DFT results

rutile hafnium dioxide, (001)-plane biaxial strain: +2% by r²SCAN -> calculated Eg^dir 4.389 eV; vs measured: unstrained HfO2 (monoclinic, P21/c): smallest direct gap = 5.61 eV (powder, 300 K, diffuse reflectance)
Ti3MoAl2 (P4/mmm) by PET-MAD-S 1.6 (machine-learned potential) (remark: without LO-TO splitting) -> ω_max(Γ) 336 cm-1
InPdSc (Cmcm, No. 63) by LDA -> volume 18.0 Å³ per atom
Hf4CO3 (P4/mmm) by GGA-PBEsol -> density of states within about 0.2 eV of the Fermi energy 0.406 states/eV per atom
Rh9V2Hf (P-3m1, No. 164) by r²SCAN -> density of states within about 0.4 eV of the Fermi energy 0.672 states/eV per atom
Al2GaAs3 (C222, No. 21) by GFN1-xTB (tight binding) (remark: without LO-TO splitting) -> ω_max(Γ) 350 cm-1
CdMg3TeS3 (R3m, No. 160) by r²SCAN -> frequency of the lowest Γ-point optical mode (negative values denote imaginary frequencies) 64.79 cm-1, average high-frequency dielectric constant 4.548, directionally averaged long-wavelength refractive index 2.133, Δn (ne − no) 0.025
WMoRh2 (P4/mmm) by SCAN -> calculated VBM–CBM gap 0.00 eV